* GaAlSb₂ (gallium aluminum antimonide) [P-4m2, No. 115], biaxially strained by -2% in the (001) plane: PET-OMAD-S (machine-learned potential) volume per atom 28.2 Å^3/atom
* Ti₂Mo₂CN [I-4m2, No. 119]: PBE volume per atom 12.8 Å^3/atom
* NiAs-type magnesium telluride, at a pressure of 3 GPa: r2SCAN+SOC volume per atom 25.0 Å^3/atom [measured: MgTe (P63mc) at ambient pressure: volume 33.00 Å³/atom (diffraction)]
* VSnS₂Se₂ [P3m1, No. 156]: PBE+D3(BJ) volume per atom 21.4 Å^3/atom
* In₂SeS [P-6m2, No. 187]: PBE+D3(BJ) volume per atom 27.8 Å^3/atom
* ScVAs₂Br₂ [Pm, No. 6], uniaxial [010] strain of +1%: PET-OMAD-S+D3(BJ) (machine-learned potential) volume per atom 20.9 Å^3/atom
* berthierite (FeSb2S4) [Pnma], -2.4% uniaxial strain along [100]: r2SCAN (remark: doubtful) volume per atom 20.2 Å^3/atom [measured: unstrained FeSb2S4 (Pnma): volume 21.77 Å³/atom (diffraction)]
* Ba₂F₂ClI [P4mm, No. 99], uniaxial [110] strain of -0.5%: PBEsol volume per atom 26.1 Å^3/atom
* V4AlC3 MAX phase [P63/mmc]: PBE volume per atom 10.5 Å^3/atom
* LiCa₂LaTi₄O₁₂ [I4/mmm, No. 139], at a pressure of 4 GPa: LDA volume per atom 10.9 Å^3/atom
* selenium [P3₁21, No. 152]: AM05 volume per atom 25.8 Å^3/atom [measured: volume 27.10 Å³/atom (diffraction)]
* marcasite-type ruthenium diphosphide [Pnnm, No. 58], at a pressure of 4 GPa: PBEsol volume per atom 14.1 Å^3/atom [measured: RuP2 (Pnnm) at ambient pressure: volume 14.42 Å³/atom (diffraction)]